First-principles data

GGA-PBEsol run on TiWRh2 (P4/mmm), (110) surface, 9.8 Å film finished: work function = 4.39 eV
RPBE run on anatase hafnia (I4_1/amd), (001)-oriented surface, thickness t = 13.1 Å finished: ionization energy = 5.73 eV
r²SCAN run on monoclinic InSc3Al2N6 (Cm) (remark: doubtful: it includes the strain energy of another functional's geometry) finished: formation energy = -1.47 eV/atom
GGA-PBEsol run on tetragonal TiNbCN (P4/mmm) finished: density of states within about 0.4 eV of the Fermi level = 0.384 states/eV per atom
GGA-PBEsol run on B20 cobalt monosilicide, (001)-oriented surface, thickness t = 4.4 Å finished: work function = 4.62 eV; vs experiment: CoSi (P213): work function = 4.87 eV (polycrystal)
MACE-MPA-0 (machine-learned potential) run on CrB-type nickel monoboride, (001)-oriented surface, thickness t = 5.9 Å finished: surface energy = 2.72 J/m2
PBE+D3(BJ) run on AlB3N4, two-dimensional structure (remark: doubtful: it includes the strain energy of another functional's geometry) finished: formation energy = -0.88 eV/atom
GGA-PBEsol run on monoclinic ordered Ta0.5Nb1.5VC3 (C2/m) finished: volume = 10.3 Å³/atom
GGA-PBEsol run on triclinic ordered Zn0.25Cd0.75Ge0.5Si0.5O3 (P1) finished: volume = 9.6 Å³/atom
GGA-PBEsol run on SrMgSe2 (R-3m), neutral Se vacancy, under -1.5% of biaxial strain in the (0001) plane ({111} on the underlying cubic axes), 28-atom cell finished: mean outward shift of the defect site's first shell of neighbours = -0.062 Å, largest shift of a host atom = 0.077 Å
GGA-PBE run on Ga3AsSb2 (P3m1), Ge substituting for Sb (site 2 of 2), 25% Ge (remark: doubtful) finished: density of states within about 0.4 eV of the Fermi level = 0.217 states/eV per atom
GGA-PBEsol run on HgSe (mercury selenide), (110) slab, with a thickness of about 9 Å finished: calculated smallest direct gap = 0.535 eV
HSE06@PBE run on ZrO2 (P42/nmc), (100) surface, 3.6 Å film finished: calculated smallest direct gap = 5.549 eV; vs experiment: ZrO2 (tetragonal, P42/nmc): smallest direct gap = 5.87 eV (film, nanostructure, 5 nm layers in Al2O3 nanolaminate, Al2O3 absorption subtracted, optical transmission and reflection)
GGA-PBEsol run on hexagonal FePd (iron palladium) (P6_3/mmc) finished: net magnetic moment = 1.60 μB/atom; vs experiment: FePd (alloy, Fm-3m): saturation moment per atom = 1.685 μB (magnetic induction)
LAK run on CuPt-ordered Ga0.5Al0.5As (R3m), neutral vacant As site (VAs) (next to 1 Al and 3 Ga), calculated in a cell of 28 atoms finished: calculated widest gap near the Fermi level = 1.166 eV, calculated gap between filled and empty levels = 0.000 eV
GGA-PBEsol run on tetragonal PbSi4Ge5 (I-4) finished: calculated widest gap near the Fermi level = 0.407 eV, calculated gap between filled and empty levels = 0.407 eV
r²SCAN run on orthorhombic MgFeF4 (Cmmm), (100)-oriented surface, thickness t = 13.3 Å finished: net magnetic moment = 0.67 μB/atom
GGA-PBE run on NiAl (R-3m), (11-20) surface, 8.2 Å film finished: density of states within about 0.2 eV of the Fermi level = 0.590 states/eV per atom
GGA-PBEsol run on rutile-type ruthenium(IV) oxide finished: lattice constant a = 4.466 Å, lattice constant c = 3.094 Å, density = 7.160 g/cm³, mean distance to the nearest neighbour = 1.934 Å, shortest distance between two atoms = 1.934 Å; vs experiment: a = 4.52, c = 3.12 Å (C4 (rutile) type), density = 6.97 g/cm³ (tetragonal, relative density)
GGA-PBE run on tetragonal TaMoN (P4/nmm) finished: density of states within about 0.4 eV of the Fermi level = 0.287 states/eV per atom
GGA-PBEsol run on rhombohedral InCu3O2 (R-3m), Cd substitutional on In (CdIn), site fraction 1/4 finished: substitution energy = 0.45 eV
HSE06@PBE run on monoclinic ordered Ga0.25Al0.75As (Cm), (010)-oriented surface, thickness t = 4.0 Å finished: ionization energy = 6.10 eV
SevenNet-0 (machine-learned potential) run on titanium dioxide(B), (100)-oriented surface, thickness t = 11.5 Å finished: surface energy = 0.69 J/m2; vs experiment: TiO2 (rutile, P42/mnm): mean surface energy = 2.2 J/m² (anhydrous surface)
GGA-PBE run on trigonal LaYO3 (lanthanum yttrium oxide) (P3m1), Ti substitutional on Y (TiY), 25% Ti doping, -1.2% biaxial strain in the (0001) plane finished: calculated widest gap near the Fermi level = 2.847 eV, calculated gap between filled and empty levels = 0.246 eV
LDA run on Nb3Cd (Pm-3n) finished: calculated band gap = 0.00 eV
GGA-PBEsol run on tetragonal Hf2Pd (I4/mmm), neutral vacant Hf site (VHf), 27-atom simulation cell, Hf-rich chemical potentials finished: formation energy = 3.49 eV
r²SCAN run on monoclinic ZrGeSi4N8 (Pm) (remark: doubtful) finished: hole mass (harmonic mean over directions) = 1.510 m_e
GGA-PBEsol run on monoclinic ordered Sn0.25Ge0.75Te (Cm), neutral vacant Te site (VTe) (site 1 of 3), 24-atom host supercell, chemical potentials taken from the elemental phases finished: formation energy = 1.87 eV
r²SCAN run on orthorhombic In3PSbAs (Pmm2) finished: volume = 29.6 Å³/atom
HSE run on tetragonal ordered PbZr0.5Ti0.5O3 (P4mm), neutral vacant Pb site (VPb), calculated in a cell of 30 atoms finished: calculated widest gap near the Fermi level = 2.339 eV, calculated gap between filled and empty levels = 1.486 eV
GGA-PBE run on rhombohedral Mn2TiSnO6 (R3), Sc substitutional on Ti (ScTi), site fraction 1/4 finished: lattice constant a = 5.293 Å, lattice constant c = 14.42 Å, mean distance from the doped site to its 6 nearest neighbours = 2.138 Å, change in volume per atom = -0.034 %
optB88-vdW run on orthorhombic MoVS4 (Pmma), two-dimensional structure, thickness 1 layer finished: work function = 6.17 eV